First-principles data

DFT-r2SCAN gives the (11-23) surface of HfNi6Si4 (R-3m) a vacuum work function of 4.67 eV.
r²SCANh predicts that S<sub>32</sub>Ti<sub>15</sub>W (R-3m) has a formation energy per atom of -1.45 eV per atom.
As measured, MgMoO4 (C2/m) has a volume of 13.23 Å³/atom (293 K, diffraction). DFT-r2SCAN predicts that beta-magnesium molybdate has an average volume per atom of 13.3 Å3/atom.
DFT-HSE06 predicts that Ge<sub>2</sub>Te<sub>3</sub> (P-3) has a calculated energy band gap of 1.68 eV.
optB86b-vdW predicts that SbTeSe4 (P2/m) has a total magnetic moment per atom of 0.00 μ_B/atom.
As measured, Ni0.8Mn0.2 (alloy) has a saturation moment per atom of 0.43 μB (96 K, at elevated temperature, not extrapolated to 0 K, magnetization). DFT-r2SCAN gives MnNi4 (Cmmm) a total magnetic moment per atom of 1.26 μ_B/atom.
r²SCAN+rVV10 gives a neutral Rh vacancy in Cr2Rh3 (Cmcm) (Rh-rich) an energy of formation of 2.23 eV.
r²SCAN+rVV10 predicts that Br<sub>2</sub>La<sub>2</sub>Sb (0001) (R-3m) has a vacuum work function of 3.79 eV.
DFT-r2SCAN predicts that P<sub>i</sub> in AlC<sub>3</sub>Ti<sub>4</sub> (P6<sub>3</sub>/mmc) has a binding energy of a single interstitial P atom of 0.27 eV, a change in cell volume induced by one extra phosphorus atom of 2.7 Å3 and a P-induced change in net cell magnetic moment (one atom added) of 0.00 μB.
DFT-r2SCAN gives interstitial H in Zr4CuN2 (Cmcm) a binding energy of a single interstitial H atom of 0.95 eV, a change in cell volume induced by one extra hydrogen atom of 1.1 Å3 and a H-induced change in net cell magnetic moment (one atom added) of 0.00 μB.
DFT-r2SCAN predicts that Gd<sub>3</sub>LuO<sub>36</sub>Ta<sub>12</sub> (100) (Cm) has a surface formation energy of 1.22 J/m^2.
r²SCAN+rVV10 gives La<sub>2</sub>Pt<sub>4</sub>Si<sub>3</sub>Zn (P-4m2) a formation energy per atom of -1.12 eV per atom.
HSE06 without spin-orbit coupling, at 300 K predicts that barium metatantalate (Pbam) (carriers: electrons) has an n-type DOS effective mass m<sub>d</sub>* from non-SOC HSE06 bands of 2.10 m0.
r²SCAN+rVV10 predicts that Nd3Au3Bi4 (I-43d) has an electron density-of-states effective mass of 0.63 m0, a hole density-of-states effective mass of 7.19 m0, a minimum CB to CB+1 separation ΔE<sub>min</sub> around the CBM of 0.00 eV, an electron effective mass in the lightest direction of 0.20 m0, a heaviest principal electron mass of 0.20 m0 and an absolute CBM offset between spin channels of 0.00 eV.
RPA, on RPBE's structures predicts that GaN<sub>2</sub>PdTi<sub>6</sub> (100) (Fm-3m) has a RPA adsorption energy of CO of -2.43 eV.
DFT-r2SCAN predicts that AgInSc (30-31) (P-62m) has a surface formation energy of 1.16 J/m^2.